DFT results

- RhCo2, (001) thin film, approximately 12 Å thick, {110} in cubic notation: WC magnetic moment per atom 1.32 Bohr magnetons per atom
- RuCo2(0001) slab [P-3m1, no. 164], 6.1 Å thick: DFT (LDA) (remark: not the ground state) magnetic moment per atom 0.79 Bohr magnetons per atom
- Co2B [I4/mcm], (101) surface, 6.4 Å film: DFT (LDA) magnetic moment per atom 0.64 Bohr magnetons per atom
- beta-cobalt metal(110) slab, 4.9 Å thick: DFT-PBEsol magnetic moment per atom 1.75 Bohr magnetons per atom
- CsVBr3(11-20) slab [P6_3/mmc, no. 194], 14.9 Å thick: DFT-HSE06 (remark: not the ground state) magnetic moment per atom 0.60 Bohr magnetons per atom
- CuNi3(111) slab [Pm-3m, no. 221], 4.0 Å thick: DFT-PBE (remark: doubtful) magnetic moment per atom 0.41 Bohr magnetons per atom
- Ti3O5 [Cmcm], (001) surface, 9.9 Å film: DFT-r2SCAN magnetic moment per atom 0.05 Bohr magnetons per atom
- Mn3As2 [C2/m, no. 12]: DFT-r2SCAN magnetic moment per atom 2.32 Bohr magnetons per atom; vs measured: saturation moment per atom = 0.1938 μB (magnetometry)
- MnPtS4, two-dimensional structure: HSEsol magnetic moment per atom 0.50 Bohr magnetons per atom
- TiVO4(010) slab [Pmn2_1, no. 31], 3.7 Å thick: DFT-r2SCAN magnetic moment per atom 0.17 Bohr magnetons per atom
- Fe4Ni [C2/m], (100) surface, 17.2 Å film: DFT-PBEsol magnetic moment per atom 2.14 Bohr magnetons per atom
- Li2MnO2(0001) slab [P-3m1, no. 164], 15.7 Å thick: DFT-PBE magnetic moment per atom 1.00 Bohr magnetons per atom
- LaMnSi2 [Cmcm, no. 63]: r2SCAN+rVV10 magnetic moment per atom 0.51 Bohr magnetons per atom; vs measured: net moment = 0.45 μB/atom (extrapolated to infinite field, at 4.2 K, by magnetic measurements, on a polycrystal)
- fcc nickel(111) slab, 12.2 Å thick: DFT (LDA) (remark: doubtful) magnetic moment per atom 0.63 Bohr magnetons per atom
- CrTiHfN3(010) slab [Imm2, no. 44], 4.3 Å thick: DFT-PBEsol magnetic moment per atom 0.46 Bohr magnetons per atom
- Co2AgCu4 [C2/m], (100) surface, 15.8 Å film: DFT-PBE magnetic moment per atom 0.48 Bohr magnetons per atom
- AlCo [P-6m2, no. 187]: DFT-PBE magnetic moment per atom 0.31 Bohr magnetons per atom
- Ni3PtPd2Au2 [Fmm2]: revPBE magnetic moment per atom 0.32 Bohr magnetons per atom
- Fe2AsCl [P4mm, no. 99], two-dimensional structure, 4L: DFT (LDA) magnetic moment per atom 1.15 Bohr magnetons per atom
- VNbO4(110) slab [I4_1md, no. 109], 9.4 Å thick: r2SCAN+rVV10 magnetic moment per atom 0.33 Bohr magnetons per atom
- K4Na2MnCl8 [I4/mmm, no. 139]: DFT-PBEsol magnetic moment per atom 0.33 Bohr magnetons per atom
- VNbS4 [Pm, no. 6], two-dimensional structure, layer count 1: DFT (LDA) magnetic moment per atom 0.13 Bohr magnetons per atom
- CrBr3 [R-3], sheet, 3 layers: rev-vdW-DF2 magnetic moment per atom 0.75 Bohr magnetons per atom
- monoclinic nickel(II) tungstate: LAK magnetic moment per atom 0.33 Bohr magnetons per atom
- FeAlF5(100) slab [Immm, no. 71], 5.4 Å thick: vdW-DF-C09 magnetic moment per atom 0.57 Bohr magnetons per atom
- Fe4Co, (100) thin film, slab thickness ca. 11 Å, Miller indices {211} in the underlying cubic lattice, Ru substitution at the outermost Fe positions: DFT-PBEsol magnetic moment per atom 1.93 Bohr magnetons per atom
- Fe4STe3 [Fmm2, no. 42]: DFT-PBE magnetic moment per atom 0.91 Bohr magnetons per atom
- IrNi2Cu(110) slab [Pmmm, no. 47], 8.5 Å thick: DFT-PBE (remark: doubtful) magnetic moment per atom 0.35 Bohr magnetons per atom
- MnCoAs [P4/nmm]: DFT-PBEsol magnetic moment per atom 1.04 Bohr magnetons per atom
- KCrS2 (potassium chromium disulfide) [R-3m, no. 166], (11-20) facet, 7.2 Å thick: DFT-PBEsol magnetic moment per atom 0.75 Bohr magnetons per atom
- CuCdSn2O6 [R3, no. 146]: r2SCAN+rVV10 magnetic moment per atom 0.10 Bohr magnetons per atom
- FeCo2 [P-3m1], (0001) surface, 12.3 Å film: DFT-PBEsol magnetic moment per atom 1.99 Bohr magnetons per atom